Simulation summary

Co3MoSi4 (R3, #146) was studied in HSE, where its mean atomic volume equals 12 Å³/atom.

Within BEEF-vdW, Ga2In (I4/mmm, #139) (biaxial ε_∥ = +3%, (001) plane) (remark: doubtful: the k-mesh, or the interpolation on it, may be too coarse) is found to have a mean atomic volume of 23 Å³/atom.

Ga (Pm-3n, #223) was studied in PET-MAD-S 1.6 (machine-learned potential), where its mean atomic volume equals 18 Å³/atom. Experimentally, Ga (Cmcm) has a volume of 18.68 Å³/atom (257 K, diffraction).

O5P2 (C2/c, #15) was studied in MACE-MPA-0 (machine-learned potential) (remark: doubtful: it relaxed to a cell whose proportions differ from the given one's by over 8%), where its mean atomic volume equals 11 Å³/atom. When O5P2 (Pnma) is measured, the volume is 11.50 Å³/atom (233 K, diffraction).

As5B2In4Sb (P3m1, #156) was studied in SevenNet-0 (machine-learned potential), where its mean atomic volume equals 25 Å³/atom.

Within r²SCAN, AlIrLiNb (P4/nmm, #129) is found to have a mean atomic volume of 15 Å³/atom.

Ac2SeTeBr2 (P-3m1) was studied in GGA-PBEsol, where its mean atomic volume equals 30 Å³/atom.

Within r²SCAN, In2O (Fd-3m, #227) is found to have a mean atomic volume of 60 Å³/atom.